With PBE0, we obtain for Y7AlGeSi7O28 (P1) a computed band gap of 7.07 eV. Calculations on BaTiN2 (R3) with DFT-HSE06 yield a computed band gap of 1.80 eV. Calculations on TlYTeSe (P2₁/m) with DFT-HSE06 yield a computed band gap of 1.74 eV. With DFT-HSE06, we obtain for Cs6SbTe5O11F7 (P-1) a computed band gap of 5.00 eV. Calculations on Cs₄Rb₂MgV₂O₈Te (P-3m1) with DFT-r2SCAN yield a computed band gap of 2.11 eV. Calculations on CuHgBe2GaTe5 (C2221) with DFT-HSE06 yield a computed band gap of 1.44 eV. Calculations on copper(III) fluoride (R-3c) with DFT-HSE06 yield a computed band gap of 3.73 eV. With HSE06+D3, we obtain for SiAsS (P2/m) a computed band gap of 1.41 eV. Calculations on LiMg₄AlV₄O₁₀ (P-1) with r²SCAN+U yield a computed band gap of 2.49 eV. With DFT-HSE06, we obtain for CaAl2O4 (P63) a computed band gap of 5.99 eV. Calculations on Cu2ZnSnTeSe3 (Cm) with DFT-HSE06 yield a computed band gap of 0.53 eV. With DFT-r2SCAN, we obtain for Zr₄N₅ (P2₁/m) a computed band gap of 0.00 eV. Calculations on lanthanum tungsten nitride (C2/c) with DFT-HSE06 yield a computed band gap of 3.49 eV. In experiments on LaWN3 (R3c), the band gap is 1.2 eV (powder). Calculations on BiAsO4 (I41/a) with G0W0 with spin-orbit coupling yield a computed band gap of 4.37 eV. With DFT-r2SCAN, we obtain for Lu₂Cr₂WO₁₂ (Fddd) a computed band gap of 2.64 eV. Calculations on SrAgAuSnS4 (I-4) with DFT-HSE06 yield a computed band gap of 0.00 eV. With DFT-HSE06, we obtain for HfW₃Cl₁₀ (C2/m) a computed band gap of 4.04 eV. With DFT-HSE06, we obtain for KCu3S2 (C2/m) a computed band gap of 1.53 eV. In experiments on it, the band gap is 1.46 eV (powder, UV-vis absorption). Calculations on GeSbTe (P3m1) with r²SCAN+rVV10 yield a computed band gap of 0.13 eV. With DFT-r2SCAN, we obtain for Ta22TlGa5SnC16 (R3m) a computed band gap of 0.00 eV. Calculations on DyMgB₅O₁₀ (P2₁/c) with DFT-HSE06 (remark: 4f levels left out) yield a computed band gap of 8.07 eV. With DFT-HSE06, we obtain for SrCrF₄ (I4/mcm) a computed band gap of 4.33 eV. Calculations on K₂ZrO₂(O₂) (P-1) with DFT-r2SCAN yield a computed band gap of 3.93 eV. Calculations on Ti₄Ru₂RhBi₂ (I4/mmm) with DFT-r2SCAN yield a computed band gap of 0.00 eV.